DFT results

- Ba$_5$NiSn$_2$ (Fmmm): r2SCAN energy of formation -0.46 eV per atom
- pyrite-type PtSb2 (Pa-3): PBE energy of formation -0.47 eV per atom [experiment: formation enthalpy -161 kJ/mol (at 298 K, by direct synthesis calorimetry)]